Computed values

* HfTiTe4 (space group P-3m1): PBE+D3(BJ) volume per atom 26.8 Å3/atom
* rock-salt GeS (space group Fm-3m): SCAN volume per atom 19.5 Å3/atom [measured: GeS (Pnma): volume = 20.48 Å³/atom (diffraction)]
* Cd2Zn6S5Se3 (space group P3m1), +1% (11-20) biaxial strain: MACE-MPA-0 (machine-learned potential) volume per atom 23.2 Å3/atom
* Sn7ZnO8 (space group Cm), -1% [100] uniaxial strain: rev-vdW-DF2 volume per atom 17.0 Å3/atom